Calculated properties

According to DFT-PBEsol, In$_{3}$Al$_{3}$P$_{2}$As$_{4}$ (space group Cm) (biaxially strained by +0.8% in the (010) plane) has a lattice constant a of 13.75 Å, a cell parameter along the b axis of 4.082 Å, a c lattice constant of 11.71 Å, a density of 4.396 g/cm³, a ⟨d$_{NN}$⟩ of 2.483 Å and a minimum first-shell distance around As of 2.458 Å. At the DFT-r2SCAN level, Cd$_{3}$SeTe$_{2}$ (space group P3m1) (+2% strain applied along the [0001] axis) shows an average lateral strain of -0.602 %. At the GW (G0W0 from LDA) level, Al3P2As (space group P3m1) (-2.4% uniaxial strain along [0001]) shows a calculated bandgap of 1.93 eV. According to GW (G0W0 from PBEsol), SnO$_{2}$ (space group Fd$\bar{3}$m) has a calculated bandgap of 3.75 eV. When SnO2 (phase not stated) is measured, the band gap is 3.5 eV (approximate value, undoped n-type). At the DFT-PBE level, HfZrTiN3 (space group P3m1) (+2% uniaxial strain along [0001]) shows a calculated bandgap of 0.00 eV. According to RPBE+SOC, an atomically thin sheet of WMo$_{2}$S$_{6}$ (under an in-plane biaxial strain of +2.4%) has an electron affinity of 4.57 eV. According to vdW-DF-cx, MgZnO$_{2}$ (space group P3m1) has a volume per atom of 12.0 Å³ per atom. According to DFT-PBEsol, α-cristobalite GeO$_{2}$ (-0.5% strain applied along the [110] axis) (remark: without LO-TO splitting) has a highest phonon wavenumber at q = 0 (without LO–TO splitting) of 907 cm-1. Measurements on unstrained GeO2 (rutile, P42/mnm) find a highest zone-centre phonon of 870 cm⁻¹ (B2g Raman). At the DFT-PBEsol level, Sr$_{2}$SnS$_{4}$ (space group Ama2) (+1% strain applied along the [100] axis) shows a calculated lowest direct bandgap of 2.458 eV. According to PET-OMAD-S (machine-learned potential), chalcopyrite ZnSiAs2 (space group I-42d) has a bulk elastic modulus of 71 GPa. According to PBE0, TiGeSiO$_{6}$ (space group P2) has a calculated bandgap of 6.77 eV. At the DFT-PBE level, K$_{2}$CaC$_{2}$O$_{6}$ (space group R$\bar{3}$m) (-1.5% (0001) biaxial strain, out-of-plane dimension fixed) shows a ΔE vs. the undeformed cell of 3.543 meV per atom and a mean biaxial stress (tension positive) of -2.331 GPa. At the DFT-r2SCAN level, hexagonal rubidium iron chloride (RbFeCl₃) (space group P6₃/mmc) (biaxial ε∥ = +1%, (0001) plane) shows a lattice constant a of 7.185 Å, a c lattice constant of 5.860 Å, a density of 3.140 g/cm³, a ⟨d$_{NN}$⟩ of 2.701 Å, a minimum first-shell distance around Cl of 2.478 Å and a distance from chlorine to the furthest atom in its first coordination sphere of 2.478 Å. As measured, unstrained RbFeCl3 (P63/mmc) has a = 6.99, c = 5.95 Å (4.2 K, neutron powder diffraction). At the DFT-PBE level, Al$_{4}$P$_{2}$AsBi (space group Pmm2) (under an applied pressure of 1.5 GPa) shows a lattice constant a of 4.045 Å, a cell parameter along the b axis of 8.113 Å, a c lattice constant of 5.742 Å, a density of 3.998 g/cm³, a ⟨d$_{NN}$⟩ of 2.447 Å and a Bi-site bond length averaged over the 4 nearest neighbours of 2.670 Å. According to DFT-PBEsol, Pb$_{4}$C$_{3}$Ge (space group P$\bar{4}$m2) (+3% (001) biaxial strain, out-of-plane dimension fixed) (remark: doubtful) has a density of states within about 0.2 eV of the Fermi energy of 0.185 states/eV per atom and a ΔE vs. the undeformed cell of 17.32 meV per atom. According to PBE+U, Cr$_{4}$CdSb$_{3}$O$_{12}$ (space group Im$\bar{3}$) has a formation enthalpy of -1.82 eV/atom.